{"formula": "Nb2MoO8", "sg": "P1, No. 1", "xc": "HSE06", "computed minimum direct energy gap [eV]": 3.81, "computed band gap including spin-orbit coupling [eV]": 3.29}
{"formula": "Sc2C", "sg": "R-3m, No. 166", "xc": "r2SCAN+D4", "shear modulus μ [GPa]": 50, "E-modulus [GPa]": 126}
{"formula": "HfSi8N12", "sg": "P2_1/m, No. 11", "xc": "r2SCAN", "enthalpy of formation [eV per atom]": -1.3}
{"formula": "hexagonal Laves phase ZrAl2", "xc": "r2SCAN", "enthalpy of formation [eV per atom]": -0.6, "measured": "formation enthalpy = -168.9 kJ/mol (C14 Laves, MgZn2 type (hP12), 298 K, solution calorimetry in liquid Al)"}
{"formula": "Ba2NiPtO6", "sg": "P31m, No. 157", "xc": "r2SCAN+U", "compression modulus [GPa]": 82}
{"formula": "Ba24Zr2TaMoO32", "sg": "P4/mmm, No. 123", "xc": "r2SCAN", "shear modulus μ [GPa]": 40, "E-modulus [GPa]": 103}
{"formula": "(AsH3)(As4S4)", "sg": "P1, No. 1", "xc": "r2SCAN", "optical dielectric constant calculated with r2SCAN": 4.19}
{"formula": "Ag3SF", "sg": "Pnma", "case": "(011) surface", "xc": "r2SCAN", "adsorption energy of intact H2 (r²SCAN) [eV]": -0.07}
{"formula": "RuRhZn6", "sg": "Fm-3m, No. 225", "xc": "r2SCAN", "ρ_calc [g/cc]": 9.25, "energy above the lowest-energy combination of other phases [meV/atom]": 6, "cohesive energy per atom [eV per atom]": 2.85, "N(EF) [per eV per atom]": 0.37}
{"formula": "Hf2GaAl", "sg": "I41md", "xc": "r2SCAN", "average formation energy E_f for a vacancy set [eV]": 2.57}
{"formula": "Sc2PbC", "sg": "P6_3/mmc, No. 194", "xc": "r2SCAN", "ρ_calc [g/cc]": 6.83, "energy above the lowest-energy combination of other phases [meV/atom]": -70, "cohesive energy per atom [eV per atom]": 5.37, "N(EF) [per eV per atom]": 0.51}
{"formula": "BaAc2Al2TiO9", "sg": "P3m1, No. 156", "xc": "r2SCAN", "magnetic moment [μB/atom]": 0.0}